Computed values

Al3Sc4N7 [C2/m]
functional: PBE
volumetric mass density: 4.143 g/cm^3
average nearest-neighbor distance ⟨dNN⟩: 2.119 Å
unit-cell parameter a: 10.14 Å
lattice constant b: 3.068 Å
lattice constant c: 9.301 Å
conventional unit cell angle β: 96.16 deg

PtCoO₂ delafossite, (11-20) surface plane, 8.6 Å film
functional: rev-vdW-DF2
remark: doubtful: it includes the strain energy of another functional's geometry
surface energy σ: 2.02 J m⁻²

Pd₄Ni₂Si₃ [Amm2, no. 38], (0 1 0) surface plane, 15.9 Å film
functional: PBE
remark: doubtful: it includes the strain energy of another functional's geometry
surface energy σ: 1.84 J m⁻²

ScAuGe [F-43m, no. 216]
functional: PET-OMat-S (machine-learned potential)
speed of sound (longitudinal, polycrystalline): 4.226 km/s
isotropic aggregate VS: 2.063 km/s
Debye temperature from elastic constants: 251.1 K

InGaAlP3 [Imm2], (010) surface, 8.0 Å film
functional: PBEsol
remark: doubtful: it includes the strain energy of another functional's geometry
surface energy σ: 0.82 J m⁻²

VFe [Pm-3m, no. 221], (1 1 0) surface plane, 8.0 Å film
functional: LDA
workfunction: 4.76 eV

InGa3Se4 [P3m1], Cd substituting for In (site 2 of 2), 1 in 6
functional: PBE+D3(BJ)
energy of substitution: 0.84 eV

PbSi₂Ge₃ [Cm, no. 8]
functional: PBEsol
unit-cell parameter a: 21.32 Å
lattice constant b: 4.076 Å
lattice constant c: 7.140 Å
conventional unit cell angle β: 109.6 deg

Ge₂SbAlTe₅ [P3m1, no. 156], Sn(Al) center, 1 in 4
functional: r²SCAN+SOC
remark: doubtful: it includes the strain energy of another functional's geometry
energy of substitution: 0.55 eV

Ti₂TaNbC₄ [R3m, no. 160], Ta(Nb)[0] center, 32-atom cell
functional: LDA
density of electronic states g(E) within roughly 0.4 eV on either side of the Fermi level: 0.306 states/eV per atom

TaMoS₄ [P-6m2, no. 187], Sb(S) center (next to 3 Ta), 1 in 16
functional: optB86b-vdW
remark: doubtful: it includes the strain energy of another functional's geometry
energy of substitution: 2.43 eV

Ga4N3As [P3m1], Ge substituting for As, 1 in 4
functional: PBEsol
density of electronic states g(E) within roughly 0.4 eV on either side of the Fermi level: 0.096 states/eV per atom

ZnO (zinc(II) oxide)
functional: PBEsol+D3(BJ)
remark: doubtful: it includes the strain energy of another functional's geometry
E_form: -1.43 eV per atom
observed: formation enthalpy = -1.816 eV/atom (wurtzite, 298.15 K)

TiAlO₃ [R-3, no. 148], (11-20) surface plane, 7.4 Å film
functional: PBE
total magnetic moment per atom: 0.13 Bohr magnetons per atom

TiCrC₂ [R-3m, no. 166], (11-20) surface plane, 4.4 Å film
functional: PBE
remark: doubtful
workfunction: 4.10 eV

orthorhombic strontium zirconium oxide [Pnma, no. 62]
functional: PBE
volume: 14.2 Å³ per atom
observed: volume = 13.79 Å³/atom (diffraction)

In₃AlGa₂N₆ [C2/m, no. 12]
functional: PBEsol
remark: doubtful
me*: 0.27 m₀

MoSe₂ (molybdenum(IV) selenide), P(Se) center in a sheet, 1 in 24
functional: PBEsol
remark: doubtful: the moment doesn't fit the electron count, so bands are partly filled on this k-mesh
calculated largest energy gap near the Fermi level: 1.512 eV
calculated HOMO-LUMO gap: 0.000 eV

YGe2NbO8 [I-4], In substituting for Ge (site 1 of 2), 1 in 4
functional: PBEsol
lattice constant c: 10.94 Å
mean distance between the dopant and its 4 nearest neighbours: 2.131 Å
change in cell volume per atom: 5.543 %

LuPd3 [Pm-3m], (111) surface, 9.3 Å film
functional: PET-MAD-S 1.6 (machine-learned potential)
surface energy σ: 1.56 J m⁻²

CaAl₂Si₂ [P-3m1, no. 164], V(Ca)[0] center, under +1% of biaxial strain in the (0001) plane, 30-atom cell, from the pure elements
functional: PET-OMAD-S (machine-learned potential)
formation enthalpy: 3.55 eV

Ga₂Al₂P₃As [R3m, no. 160], (11-20) surface plane, 9.8 Å film
functional: PBE
average nearest-neighbor distance ⟨dNN⟩: 2.374 Å
slab thickness between the outermost nuclei: 8.604 Å
shortest nearest-neighbor distance: 2.334 Å

δ-tungsten mononitride, (11-20) surface plane, 8.6 Å film
functional: PBE
average nearest-neighbor distance ⟨dNN⟩: 2.137 Å
slab thickness between the outermost nuclei: 7.040 Å
shortest nearest-neighbor distance: 2.096 Å

Ga₃AlN₄ [P3m1, no. 156]
functional: LDA
calculated minimum direct band gap: 2.325 eV
observed: Ga3AlN4 (alloy, P63mc): band gap = 3.95 eV (film, 106 nm, 300 K, spectroscopic ellipsometry)

L12 PdAu₃ [Pm-3m, no. 221], Auᵢ[0] center, 32-atom cell
functional: PBE
greatest distance moved by any host atom: 0.499 Å

α-trisilicon tetranitride [P31c, no. 159], Siᵢ[0] center, 28-atom cell, N-rich
functional: PBE
formation enthalpy: 8.34 eV

KCl (muriate of potash), (001)-oriented film, about 12 Å thick
functional: LDA
electron affinity: 1.59 eV

FeNiB₂, (010)-oriented film, about 7 Å thick (on the ordered crystal's own axes), with Mn for the outermost Fe
functional: PBE
density of electronic states g(E) within roughly 0.2 eV on either side of the Fermi level: 0.539 states/eV per atom
degree of spin polarisation around EF: -10.24 %
maximum local spin moment: 3.100 μ_B

GaAl2PAs2 [P3m1], neutral As-on-Ga antisite, 24-atom cell, from the pure elements
functional: PBEsol
remark: doubtful
formation enthalpy: 2.03 eV

orthorhombic calcium manganate, N(O) center (5-fold site), 8.33% N
functional: PBEsol+U
remark: not the ground state; doubtful
net spin magnetization integrated over the cell: 11 μ_B
maximum local spin moment: 2.607 μ_B

Mg₂GeHfO₆ [R3, no. 146], V(Mg)[0] center (site 2 of 2), 40-atom cell, from the pure elements
functional: LDA
remark: doubtful: it includes the strain energy of another functional's geometry
formation enthalpy: 9.46 eV

GeSi₂N₄ [P2₁/m, no. 11], (0 1 0) surface plane, 5.9 Å film
functional: revPBE+D3
ionization potential: 5.94 eV